Computed values

Within DFT (r2SCAN), titanium monoaluminide [P6_3/mmc, no. 194] is found to have a V/N of 16.6 Å3/atom.

SnCdPb2S4 [Pmm2, no. 25] was studied in BEEF-vdW, where its E_form equals -0.57 eV per atom.

Within evGW0@r2SCAN, lithium aluminum diselenide [I-42d, no. 122] is found to have a theoretical band gap of 4.63 eV. When LiAlSe2 (Pna21) is measured, the band gap is 3.6 eV (powder, optical band gap).

AlWV4 [P4/mmm, no. 123] was studied in DFT (r2SCAN), where its V/N equals 14.0 Å3/atom.

Within v2-sregTM, Rh3RuMo2Si2 [I4mm, no. 107] (-2.4% uniaxial deformation along [110]) is found to have an electronic density of states near the Fermi level (within about 0.2 eV) of 0.443 states/eV per atom.

InRh2Fe [P4/mmm, no. 123] (-1.5% uniaxial deformation along [100]) was studied in r2SCAN+rVV10, where its electronic density of states near the Fermi level (within about 0.2 eV) equals 0.509 states/eV per atom, its average band velocity magnitude at E_F equals 3.709 10⁵ m/s, its spin polarization around the Fermi energy equals -37.00 %, its largest atomic spin magnetic moment equals 3.469 Bohr magnetons, its strain energy per atom equals -0.197 meV/atom and its uniaxial tensile stress (negative in compression) equals -0.827 GPa.

Ag2CuAl [P4/mmm] was studied in rev-vdW-DF2, where its electronic density of states near the Fermi level (within about 0.4 eV) equals 0.292 states/eV per atom.

Nb2Mg2O7 [C2/m, no. 12] was studied in SCAN+rVV10 (remark: doubtful: it includes the strain energy of another functional's geometry), where its E_form equals -3.04 eV per atom.

ScNbCr4 [F-43m] was studied in DFT (PBEsol) (remark: without LO-TO splitting), where its highest phonon wavenumber at q = 0 (without LO–TO splitting) equals 383 cm-1.

MoWTaP3 [Cm, no. 8] was studied in PET-MAD-S 1.6 (machine-learned potential) (remark: without LO-TO splitting), where its highest phonon wavenumber at q = 0 (without LO–TO splitting) equals 396 cm-1.

Within vdW-DF-C09, AlGaNAs [Pmn2_1, no. 31] is found to have an electronic density of states near the Fermi level (within about 0.2 eV) of 0.102 states/eV per atom.

Within B3LYP, ilmenite-type nickel titanium oxide (-1.5% uniaxial deformation along [0001]) (remark: not the ground state) is found to have a largest atomic spin magnetic moment of 1.709 Bohr magnetons, a strain energy per atom of 1.722 meV/atom and a uniaxial tensile stress (negative in compression) of -3.534 GPa. Measurements on unstrained NiTiO3 (trigonal, R-3) find an ordered moment of 2.2 μB (for Ni, 4.2 K).

GaLuCaSi [Amm2, no. 38] was studied in SCAN (remark: doubtful), where its average band velocity magnitude at E_F equals 3.148 10⁵ m/s.

ordered Ga0.5Al0.5P [R3m, no. 160] (+0.75% isotropic strain within the (0001) plane) was studied in DFT (PBEsol), where its frequency of the lowest Γ-point optical mode (negative values denote imaginary frequencies) equals 90.22 cm-1.

Al4Ba3O9 [R-3m, no. 166] was studied in mTASK, where its CBM effective mass equals 0.87 m_e.

HfCaN2 [I-42d, no. 122] was studied in DD-RSH-CAM, where its theoretical band gap equals 3.94 eV.

CoCs2ClF5 [I4mm, no. 107] was studied in DFT (PBEsol) (remark: doubtful), where its E_form equals -2.14 eV per atom.

BeCaBaSb2 [Cmc2_1, no. 36] (+0.8% isotropic strain within the (100) plane) was studied in DFT (PBEsol) (remark: without LO-TO splitting), where its highest phonon wavenumber at q = 0 (without LO–TO splitting) equals 361 cm-1.

Within HSE12s, ordered W0.5Mo0.5Si [P2_1/m, no. 11] is found to have a theoretical band gap of 0.00 eV.

Within DFT (r2SCAN), ZnCs2F4 [I4/mmm, no. 139] (remark: without LO-TO splitting) is found to have a highest phonon wavenumber at q = 0 (without LO–TO splitting) of 388 cm-1.

Heusler AlCo2Nb (+3% [001]/[110] shear strain) was studied in DFT (r2SCAN) (remark: without LO-TO splitting), where its highest phonon wavenumber at q = 0 (without LO–TO splitting) equals 338 cm-1.

BiPb2Zn2AsSb2 [P1, no. 1] was studied in hybrid DFT (HSE06), where its theoretical band gap equals 0.00 eV.

Within DFT (r2SCAN), Ni3RuSi8 [Pm-3m, no. 221] (+1.6% isotropic strain within the (001) plane) is found to have a resistivity ρ at 300 K of 15.6 micro-ohm cm.

Within mBEEF, GaBa2Si3 [Pmm2, no. 25] is found to have a V/N of 25.7 Å3/atom.

PdZrBa2O6 [Fm-3m, no. 225] was studied in DFT (LDA) (remark: doubtful), where its hole effective mass m_h* harmonically averaged over directions equals 2.355 m_e.

Within DFT (r2SCAN), ordered Hg0.25Zn0.75S0.5Se0.5 [Cmm2, no. 35] is found to have a theoretical band gap of 1.28 eV.

tetragonal zircon bismuth orthovanadate [I4_1/amd, no. 141] was studied in hybrid DFT (HSE06), where its theoretical lowest direct band-gap energy E_dir equals 3.747 eV.

Within r2SCAN+D3(BJ)-ATM, Ir3WO8 [Immm] is found to have an electronic density of states near the Fermi level (within about 0.4 eV) of 0.348 states/eV per atom, a spin polarization around the Fermi energy of 23.88 % and a largest atomic spin magnetic moment of 0.359 Bohr magnetons.

nickel monoboride [P6_3/mmc, no. 194] was studied in PET-OMat-S (machine-learned potential) (remark: without LO-TO splitting), where its highest phonon wavenumber at q = 0 (without LO–TO splitting) equals 1107 cm-1.

Pd2SrSiP [I4mm, no. 107] was studied in SevenNet-0 (machine-learned potential) (remark: without LO-TO splitting), where its highest phonon wavenumber at q = 0 (without LO–TO splitting) equals 352 cm-1.

ordered AlP0.25As0.5Sb0.25 [P-42m, no. 111] was studied in hybrid DFT (HSE06), where its CBM effective mass equals 0.22 m_e.

Within HISS, ThSi2-type YSi2 [I41/amd] (-3% uniaxial strain along [100]) (remark: doubtful) is found to have a strain energy per atom of 7.084 meV/atom.